Simulation summary

When ScSbSe2Te [R3m] is calculated with LDA, the calculated lowest direct band-gap energy E_dir is 0.685 eV.

We ran HSE06@PBE on alpha-cristobalite SiO2 and found that its calculated lowest direct band-gap energy E_dir is 7.628 eV. In experiments on SiO2 (P42/mnm), the optical gap is 8.75 eV (single crystal, 290 K, optical absorption threshold).

We ran HSE06@PBE on the (100) surface plane of GaNbO4 [C2/m] (17.9 Å film) and found that its calculated lowest direct band-gap energy E_dir is 5.489 eV.

When the (110) surface plane of 3C-AlN (9.3 Å film) is calculated with PBEsol, the calculated lowest direct band-gap energy E_dir is 2.801 eV. Experimentally, AlN (F-43m) has a smallest direct gap of 5.93 eV (film, spectroscopic ellipsometry).

When the (010) surface plane of BiSeI [Pnma] (6.3 Å film) is calculated with HSE06@PBE, the calculated lowest direct band-gap energy E_dir is 2.224 eV. As measured, BiSeI (Pnma) has a smallest direct gap of 1.39 eV (film, room-temperature photoluminescence peak).

When the (001) surface plane of orthorhombic InS [Pnnm] (5.9 Å film) is calculated with PBEsol, the calculated lowest direct band-gap energy E_dir is 0.999 eV. When bulk InS (Pnnm) is measured, the smallest direct gap is 2.44 eV (single crystal, 300 K, optical measurements).

When ZnSiN2 [R-3m] is calculated with HSE06@PBE, the calculated lowest direct band-gap energy E_dir is 4.065 eV.

When the (11-20) surface plane of Cd3Hg2S3Se2 [R3m] (8.6 Å film) is calculated with PBEsol, the calculated lowest direct band-gap energy E_dir is 1.099 eV.

We ran HSE06@PBE on the (10-10) surface plane of wurtzite ZnS (13.1 Å film) and found that its calculated lowest direct band-gap energy E_dir is 3.483 eV. In the lab, bulk ZnS (2H, P63mc) shows a band gap of 3.91 eV (2 K, gap at Gamma).

We ran vdW-DF on a freestanding sheet of NaBiAsBr [R3m] (1 layer) and found that its calculated lowest direct band-gap energy E_dir is 0.393 eV.

We ran HSE06@PBE on CuPt-ordered Ga2PAs [R3m] and found that its calculated lowest direct band-gap energy E_dir is 1.490 eV. As measured, GaP0.5As0.5 (alloy, F-43m) has a smallest direct gap of 2.04 eV (polycrystal, 1e+17 carriers per cm³, 300 K, electroreflectance).

We ran revPBE on the (11-20) surface plane of InGaPAs [R3m] (8.3 Å film) and found that its calculated lowest direct band-gap energy E_dir is 1.282 eV.

When Al3P2As [I-4m2] is calculated with HSE06@PBE, the calculated lowest direct band-gap energy E_dir is 2.604 eV.

We ran HSE06 on the (100) surface plane of BiSbSe3 [Pnma] (11.6 Å film) and found that its calculated lowest direct band-gap energy E_dir is 1.603 eV.

When the (100) surface plane of In3Ga2As5 [Imm2] (4.2 Å film) is calculated with PBE0, the calculated lowest direct band-gap energy E_dir is 2.842 eV.

When a (010)-oriented slab of CsRbAu2Se2 (about 11 Å thick (on the ordered crystal's own axes), with Ag for the outermost Rb) is calculated with HSE06@PBE, the calculated lowest direct band-gap energy E_dir is 1.921 eV.

When a freestanding sheet of Ga2SeS [P63mc] (4 layers) is calculated with HSE06@PBE, the calculated lowest direct band-gap energy E_dir is 1.900 eV.

When the (110) surface of cubic BAs [F-43m] (15.3 Å film) is calculated with HSE06, the calculated lowest direct band-gap energy E_dir is 2.266 eV. Experimentally, bulk BAs (F-43m) has a smallest direct gap of 4.12 eV (298 K, ellipsometry).

When HgMgTe2 [R3m] is calculated with PBEsol, the calculated lowest direct band-gap energy E_dir is 0.251 eV.

When Ge-III is calculated with HSE06@PBE, the calculated lowest direct band-gap energy E_dir is 0.900 eV.

We ran HSE06@PBE on the (10-10) surface plane of Al5GaN6 [P31m] (4.7 Å film) and found that its calculated lowest direct band-gap energy E_dir is 3.161 eV.

We ran HSE06@PBE on Cd2P3I [C2/c] and found that its calculated lowest direct band-gap energy E_dir is 2.278 eV. Experiment gives Cd2P3I (Cc) a band gap of 1.83 eV.

We ran r2SCAN+rVV10 on a sheet of SbAsO4 [P21/m] (2 layers) and found that its calculated lowest direct band-gap energy E_dir is 3.937 eV.

We ran HSE06 on a sheet of AlCl3 [C2/m] (3 layers) and found that its calculated lowest direct band-gap energy E_dir is 6.759 eV.

We ran LDA on the (110) surface plane of Y2Sc2InN5 [I4/mmm] (4.8 Å film) and found that its calculated lowest direct band-gap energy E_dir is 0.961 eV.

When the (110) surface plane of cubic Li2S (10.1 Å film) is calculated with PBEsol, the calculated lowest direct band-gap energy E_dir is 3.354 eV.

When the (010) surface plane of monoclinic ZrO2 [P21/c] (10.5 Å film) is calculated with PBE, the calculated lowest direct band-gap energy E_dir is 1.985 eV. As measured, bulk ZrO2 (monoclinic, P21/c) has a smallest direct gap of 5.3 eV (electron energy loss spectroscopy).

We ran HSE06 on ScNbN2Br2 [Pmm2] and found that its calculated lowest direct band-gap energy E_dir is 1.780 eV.

We ran HSE06@PBE on the (110) surface plane of Ba2AgSb [Fm-3m] (14.8 Å film) and found that its calculated lowest direct band-gap energy E_dir is 0.769 eV.

We ran PBEsol on the (100) surface plane of SrAgSF [P4/nmm] (4.0 Å film) and found that its calculated lowest direct band-gap energy E_dir is 1.216 eV.

We ran PBEsol on the (010) surface plane of Ba2LaNbO6 [C2/m] (6.1 Å film) and found that its calculated lowest direct band-gap energy E_dir is 2.479 eV.

We ran PBE+D3 on SnSiO4 [Pmn21] and found that its calculated lowest direct band-gap energy E_dir is 2.076 eV.